First-principles data

MS2 predicts that B2 AlIr (under an applied pressure of 2.5 GPa) (remark: doubtful) has a density of electronic states g(E) within roughly 0.2 eV on either side of the Fermi level of 0.238 states/eV per atom.

LDA gives tetragonal VZrSi2 [P4/mmm, No. 123] a density of electronic states g(E) within roughly 0.2 eV on either side of the Fermi level of 0.743 states/eV per atom and a mean Fermi speed of 2.941 10⁵ m/s.

PBE gives cubic Sr [Im-3m, No. 229] a density of electronic states g(E) within roughly 0.2 eV on either side of the Fermi level of 1.145 states/eV per atom and a mean Fermi speed of 2.880 10⁵ m/s.

r²SCAN predicts that AlWC2 [P-6m2] has a density of electronic states g(E) within roughly 0.2 eV on either side of the Fermi level of 0.226 states/eV per atom and a mean Fermi speed of 8.270 10⁵ m/s.

LDA gives 211 MAX phase AlTi2C ((0001) biaxial strain, ε = +3%) a density of electronic states g(E) within roughly 0.2 eV on either side of the Fermi level of 0.330 states/eV per atom.

r²SCAN gives tetragonal Ni2LaB2C [I4/mmm, No. 139] a density of electronic states g(E) within roughly 0.2 eV on either side of the Fermi level of 0.359 states/eV per atom, a directionally averaged bare plasma frequency of 4.577 eV, an unscreened plasma energy in the basal plane of 4.921 eV, an intraband plasma frequency ω_p (E ∥ c) of 3.796 eV, a direction-averaged ρλ of 12.35 10⁻¹⁶ Ω m² and a resistivity–mean free path product in the basal plane of 10.30 10⁻¹⁶ Ω m².

In experiments on LaH2 (Fm-3m), the plasma energy is 3.88 eV (film, ellipsometry). r²SCAN predicts that fluorite-type LaH2 [Fm-3m] (+1% biaxial strain in the (001) plane, other dimensions held) has a density of electronic states g(E) within roughly 0.2 eV on either side of the Fermi level of 0.310 states/eV per atom, a mean Fermi speed of 5.266 10⁵ m/s, a directionally averaged bare plasma frequency of 3.917 eV, an unscreened plasma energy in the basal plane of 3.896 eV, an intraband plasma frequency ω_p (E ∥ c) of 3.959 eV and a direction-averaged ρλ of 17.59 10⁻¹⁶ Ω m².

r²SCAN gives trigonal ZrHfCN [P3m1, No. 156] a density of electronic states g(E) within roughly 0.2 eV on either side of the Fermi level of 0.287 states/eV per atom and a mean Fermi speed of 5.530 10⁵ m/s.

r2SCAN+rVV10 gives PtCu2Al [Fm-3m] (on the lattice of ZrCu2Al) a density of electronic states g(E) within roughly 0.2 eV on either side of the Fermi level of 0.337 states/eV per atom and a mean Fermi speed of 10.15 10⁵ m/s.

vdW-DF-C09 predicts that rutile OsO2 (remark: doubtful) has a density of electronic states g(E) within roughly 0.2 eV on either side of the Fermi level of 0.452 states/eV per atom.

PBEsol predicts that trigonal Zn2CaSb2 [P-3m1, No. 164] has a density of electronic states g(E) within roughly 0.2 eV on either side of the Fermi level of 0.047 states/eV per atom.

LDA gives Zr3TiN4 [Pm-3m] a density of electronic states g(E) within roughly 0.2 eV on either side of the Fermi level of 0.397 states/eV per atom.

PBE gives L12 ScAl3 [Pm-3m] a density of electronic states g(E) within roughly 0.2 eV on either side of the Fermi level of 0.327 states/eV per atom and a mean Fermi speed of 7.188 10⁵ m/s.

PBE gives trigonal Ta2ZrC3 [P-3m1, No. 164] a density of electronic states g(E) within roughly 0.2 eV on either side of the Fermi level of 0.289 states/eV per atom.

r²SCAN gives TaTiC2 [P4/mmm] a density of electronic states g(E) within roughly 0.2 eV on either side of the Fermi level of 0.282 states/eV per atom and a mean Fermi speed of 7.265 10⁵ m/s.

PBEsol gives orthorhombic PbSr [Cmcm, No. 63] a density of electronic states g(E) within roughly 0.2 eV on either side of the Fermi level of 0.472 states/eV per atom, a modulus of rigidity (Hill average) of 18.07 GPa, a VRH Young's modulus of 45.49 GPa, a ν_H of 0.259, a longitudinal sound velocity v_l (polycrystalline) of 2.834 km/s and a S-wave velocity of the polycrystalline material of 1.617 km/s.

PBEsol predicts that tetragonal Al3Ag [P4/mmm, No. 123] has a density of electronic states g(E) within roughly 0.2 eV on either side of the Fermi level of 0.344 states/eV per atom, a modulus of rigidity (Hill average) of 41.21 GPa, a VRH Young's modulus of 107.7 GPa, an elastic modulus C11 of 154.8 GPa, an elastic modulus C12 of 66.84 GPa and an elastic modulus C13 of 56.46 GPa.

PBE gives hcp Re [P63/mmc] (-2.4% biaxial strain in the (0001) plane) a density of electronic states g(E) within roughly 0.2 eV on either side of the Fermi level of 0.752 states/eV per atom, a ΔE vs. the undeformed cell of 44.53 meV/atom and a half-trace of the in-plane stress tensor (compression negative) of -21.11 GPa.

Experiment gives Sn (Fd-3m) a C11 of 69 GPa (cubic, single crystal), a C12 of 29 GPa (diamond) and a C44 of 36.2 GPa (gray tin, 300 K). Experiment gives Sn (I41/amd) a shear modulus of 19 GPa (single crystal). Experiment gives Sn (β, I41/amd) a Young's modulus of 49.9 GPa (293 K). PBEsol gives gray tin (Sn) a density of electronic states g(E) within roughly 0.2 eV on either side of the Fermi level of 0.070 states/eV per atom, a modulus of rigidity (Hill average) of 21.94 GPa, a VRH Young's modulus of 56.04 GPa, an elastic modulus C11 of 62.33 GPa, an elastic modulus C12 of 31.75 GPa and an elastic modulus C44 of 27.94 GPa.

r²SCAN gives WTa3 [P4/mmm] a density of electronic states g(E) within roughly 0.2 eV on either side of the Fermi level of 1.024 states/eV per atom, a mean Fermi speed of 5.777 10⁵ m/s, a directionally averaged bare plasma frequency of 7.825 eV, an unscreened plasma energy in the basal plane of 8.043 eV, an intraband plasma frequency ω_p (E ∥ c) of 7.368 eV and a direction-averaged ρλ of 5.435 10⁻¹⁶ Ω m².

PBE predicts that tetragonal Ag2CoTi [P4mm, No. 99] (cell parameters taken from TiCoCu2) has a density of electronic states g(E) within roughly 0.2 eV on either side of the Fermi level of 0.499 states/eV per atom and a mean Fermi speed of 3.456 10⁵ m/s.

PBE gives rock-salt ScP [Fm-3m] a density of electronic states g(E) within roughly 0.2 eV on either side of the Fermi level of 0.126 states/eV per atom.

r²SCAN gives trigonal AlVNAs [P3m1, No. 156] a density of electronic states g(E) within roughly 0.2 eV on either side of the Fermi level of 0.291 states/eV per atom, a mean Fermi speed of 3.962 10⁵ m/s, a spin polarization near the Fermi level of 65.50 % and a max. atomic spin moment m_s of 1.737 μB.

WC predicts that hexagonal MoTiN2 [P-6m2, No. 187] (cell parameters taken from HfMoN2) has a density of electronic states g(E) within roughly 0.2 eV on either side of the Fermi level of 0.678 states/eV per atom and a mean Fermi speed of 2.375 10⁵ m/s.

PBEsol gives fluorite-type PtAl2 [Fm-3m] a density of electronic states g(E) within roughly 0.2 eV on either side of the Fermi level of 0.392 states/eV per atom, a mean Fermi speed of 9.924 10⁵ m/s, a directionally averaged bare plasma frequency of 7.999 eV and a direction-averaged ρλ of 8.154 10⁻¹⁶ Ω m².

PBEsol predicts that CdTe [P63/mmc] has a density of electronic states g(E) within roughly 0.2 eV on either side of the Fermi level of 0.215 states/eV per atom, a mean Fermi speed of 5.052 10⁵ m/s and an E − E_WZ of 140.5 meV/atom.

PBEsol gives cubic AuCu3 [Fm-3m, No. 225] a density of electronic states g(E) within roughly 0.2 eV on either side of the Fermi level of 0.294 states/eV per atom and a mean Fermi speed of 10.98 10⁵ m/s.

PBEsol gives hexagonal WN [P-6m2, No. 187] (cell parameters taken from WC) a density of electronic states g(E) within roughly 0.2 eV on either side of the Fermi level of 0.495 states/eV per atom and a mean Fermi speed of 7.116 10⁵ m/s.

PBE gives CsCl-type AlRu a density of electronic states g(E) within roughly 0.2 eV on either side of the Fermi level of 0.814 states/eV per atom and a mean Fermi speed of 5.437 10⁵ m/s.

r²SCAN predicts that cubic ZnLa [Pm-3m, No. 221] has a density of electronic states g(E) within roughly 0.2 eV on either side of the Fermi level of 0.904 states/eV per atom and a mean Fermi speed of 4.622 10⁵ m/s.

When NiAl (Pm-3m) is measured, the shear modulus is 71.5 GPa (polycrystal, 295 K), the Young's modulus is 188 GPa (polycrystal, 298 K), the C11 is 212 GPa and the C12 is 143.2 GPa (B2). PBE predicts that B2 NiAl [Pm-3m] has a density of electronic states g(E) within roughly 0.2 eV on either side of the Fermi level of 0.427 states/eV per atom, a mean Fermi speed of 6.885 10⁵ m/s, a modulus of rigidity (Hill average) of 70.72 GPa, a VRH Young's modulus of 184.8 GPa, an elastic modulus C11 of 203.0 GPa and an elastic modulus C12 of 137.7 GPa.

PBEsol gives TiAl3-type Ga3Nb a density of electronic states g(E) within roughly 0.2 eV on either side of the Fermi level of 0.160 states/eV per atom, a mean Fermi speed of 3.507 10⁵ m/s, a modulus of rigidity (Hill average) of 97.48 GPa, a VRH Young's modulus of 236.8 GPa, an elastic modulus C11 of 260.7 GPa and an elastic modulus C12 of 109.4 GPa.